Formula  Space group  System  Theory  Remark  Result  measured
h-iron(II,III) oxide  Cmcm  -  DFT (HSE06)  -  HSE06 band gap before the G0W0 quasiparticle correction 1.61 eV  -
Er₅Ge₃N  P6₃/mcm  -  r²SCAN+rVV10  4f levels left out  theoretical energy band gap 0.00 eV  -
BeMoO4  I-4  -  DFT-HSE06  -  theoretical minimum direct band gap 5.69 eV  -
inverse Heusler Fe₂CoGa  -  -  DFT-r2SCAN  -  modulus of rigidity (G) 58 GPa; E 156 GPa  -
matlockite-type barium fluorobromide  P4/nmm  -  DFT-r2SCAN  -  ρ 5.13 g/cm³; formation energy ΔEcp relative to the most competing phases -66 meV atom⁻¹; cohesive energy Ec 4.86 eV/atom  density = 4.96 g/cm³ (291 K)
Fe21Al2B6  Fm-3m  (110) surface  DFT-r2SCAN  -  surface energy 2.50 J/m^2  -
sodium cuprate(III)  C2/m  -  derived from G₀W₀@HSE06  -  one-shot GW bandgap correction ΔEg on top of HSE06 0.72 eV  -
Ba₃In₂O₆  I4/mmm  -  the RPA on the volume (on r²SCAN's orbitals)  -  RPA equilibrium volume 17.30 Å³ per atom  volume = 17.33 Å³/atom (diffraction)